crystal  space group  method  cell volume per atom [Å³/atom]  experiment
AgCl6MgTl  P-31c  r²SCAN+rVV10  23.9  -
Co2PtRh9  P4/mmm  r²SCAN  13.6  -
ordered Ba0.125Sr0.125Ca0.75  P-6m2  r²SCAN  47.5  -
Mg2TaRh5B2  P4/mbm  r²SCAN  13.3  -
C2OZr4  C2/m  r²SCAN  14.5  -
C3H5N5O2  C2/c  r²SCAN+rVV10  9.2  volume 10.10 Å³/atom (296 K, diffraction)
V2FePt  P4/mmm  r²SCAN  13.0  -
Au2Ho5Sb  I4/mcm  r²SCAN  25.8  -
Al4CrFe5  P4/mmm  r²SCAN  12.3  -
N3Sc4Si3Ti2  C2/c  r²SCAN  14.1  -
Ga2MgRu  Cmcm  r²SCAN  16.1  -
CoF6FeNa  P-31c  r²SCAN+U  12.8  -
HgPdS2  C2/c  r²SCAN+rVV10  23.8  -
Br9Mn2NaRb3  P-3m1  r²SCAN+U+rVV10  30.5  -
YNi4Ga8  I4/mmm  r²SCAN  14.2  -
La2NiY  Cmcm  r²SCAN  28.7  -
La2Rh2GeSi  P4mm  r²SCAN  21.7  -
Cl6KLi2U  C2/c  r²SCAN+U  31.1  -
CaGe4Ir2Y  Immm  r²SCAN  18.9  -
Pt4Rh5Ti4  I4/m  r²SCAN  14.6  -
Cl8Ga3Rb  C2/m  r²SCAN+rVV10  29.8  -
Br6CrKTl2  R-3  r²SCAN+U+rVV10  32.0  -
Cl8Fe2Tl  C2/m  r²SCAN+U+rVV10  27.7  -
colquiriite-type F6GaLiSr  -  r²SCAN  13.2  -